monoclinic SnBiTe3 [P21/m]; hybrid DFT (HSE06); theoretical energy gap: 0.00 eV
CdHg3S2Te2 [R3m], +2% uniaxial strain along [1-100], other dimensions held; DFT (r2SCAN); theoretical energy gap: 0.00 eV
monoclinic CaMgPb2P4 [C2]; CAM-B3LYP; theoretical energy gap: 3.38 eV
Ba2In2O5 [Ima2]; DSH; theoretical energy gap: 3.11 eV; vs observed: optical gap = 2.94 eV (at an unstated temperature, by diffuse reflectance spectroscopy, on a polycrystal)